cubic lithium bismuthide (Fm3̄m) / DFT (r2SCAN) / mass per unit volume: 5.06 g/cm3 [measured: density = 5.03 g/cm³ (X-ray density)]
PbGeF₆ (Fm3̄m) / DFT (r2SCAN) / computed band gap: 5.57 eV
GdPd₃S₄ (Pm3̄n) / DFT (r2SCAN) / cell volume per atom: 18.7 Å³/atom
RbKSiF₆ (F4̄3m) / DD-r2SCANH with spin-orbit coupling / computed band gap: 14.12 eV
RbTl₄Cl₅ (C2/m) / r2SCAN+rVV10 / net spin moment: 0.00 μB per atom
TlSbO₃ (P6₃mc) / r2SCAN+rVV10 / E_f: -1.18 eV/atom
RbMn2AlO6 (C2/m) / r2SCAN+rVV10 / cell volume per atom: 13.9 Å³/atom
TaMnBe (Cmcm) / DFT (r2SCAN) / E_f: -0.15 eV/atom
NaNpO₂(CO₃) (Pmn2₁) / DFT (r2SCAN) / mass per unit volume: 5.14 g/cm3 / cohesion energy: 5.87 eV/atom
ditantalum hydride (R3) / DFT (r2SCAN) / cell volume per atom: 13.1 Å³/atom
silver tetraiodomercurate (P4̄2m) / r2SCAN+D4 / cell volume per atom: 37.4 Å³/atom [measured: volume = 36.41 Å³/atom (diffraction)]
potassium alanate (I4₁/a) / evGW0 from PBE / minimum direct band gap (evGW0): 8.26 eV
Ca₃Ga₄Al₅ (P4/mmm) / DFT (r2SCAN) / net spin moment: 0.00 μB per atom
Ca₅V₄O₉ (I4/mmm) / r2SCANh / electronic band gap (r2SCANh hybrid meta-GGA): 3.07 eV
WIr (Cmcm) / DFT (PBE) / rigidity modulus: 77 GPa / elastic modulus: 214 GPa
Hf₃Ta₂N₄ (P6₃/mmc) / DFT (r2SCAN) / mass per unit volume: 14.42 g/cm3 / energy above the convex hull of competing phases: 59 meV/atom / cohesion energy: 7.58 eV/atom / total density of states (TDOS) at EF: 0.21 per eV per atom
thulium tantalate (P2/c) / hybrid DFT (HSE06) (remark: 4f levels left out) / computed lowest direct bandgap: 6.30 eV
Li₇CuF₉ (P1) / DFT (r2SCAN) / E_f: -2.90 eV/atom
SrMgSi (Pnma) / LAK / mass per unit volume: 3.06 g/cm3
ordered Na₀.₈Li₀.₂F (I4/mmm) / DFT (PBE) / mass per unit volume: 2.63 g/cm3 / energy above the convex hull of competing phases: 35 meV/atom / cohesion energy: 3.90 eV/atom
Ruddlesden-Popper barium orthoplumbate (I4/mmm) / r2SCANh / computed band gap: 2.47 eV [measured: band gap = 1.45 eV (powder, diffuse reflectance)]
NiGeO3 (R-3) / DFT (r2SCAN) / K0: 218 GPa
KWF₄ (Immm) / DFT (r2SCAN) / cell volume per atom: 16.2 Å³/atom
Mo₂Be₃Si (P6₃/mmc) / DFT (r2SCAN) / computed band gap: 0.00 eV
Co₆Ga₅Ge₂ (R3̄m) / DFT (r2SCAN) / rigidity modulus: 79 GPa / elastic modulus: 206 GPa
K₂Cr₃SbO₈ (P1̄) / r2SCAN+U / computed lowest direct bandgap: 3.06 eV
Ni₄MnO₅ (R3̄m) / r2SCAN linear response, Monte Carlo / Néel temperature from linear-response theory: 395 K
potassium oxide (Fd3̄m) / hybrid DFT (HSE06) / E_f: -0.74 eV/atom [measured: K2O (anti-fluorite, Fm-3m): formation enthalpy = -86.4 kcal/mol (298 K)]
Mn₃SiO₈ (P2) / r2SCAN+U / computed band gap: 1.52 eV
TaSiCl₈ (Pm) / r2SCAN with spin-orbit coupling / r²SCAN spin-splitting energy ΔE at the VBM: 0.000 meV / r2SCAN-calculated Rashba SOC parameter α of the VB edge: 0.01 eV Å / r²SCAN spin-splitting energy ΔE at the CBM: 0.000 meV / r²SCAN conduction-band-edge Rashba constant: 0.01 eV Å / r2SCAN VBM valley splitting: 0.000 meV
MnAlAs₂ (I4̄2d) / DFT (r2SCAN) / E_f: -0.35 eV/atom
HfMoB₄ (P6/mmm) / DFT (r2SCAN) / cell volume per atom: 9.3 Å³/atom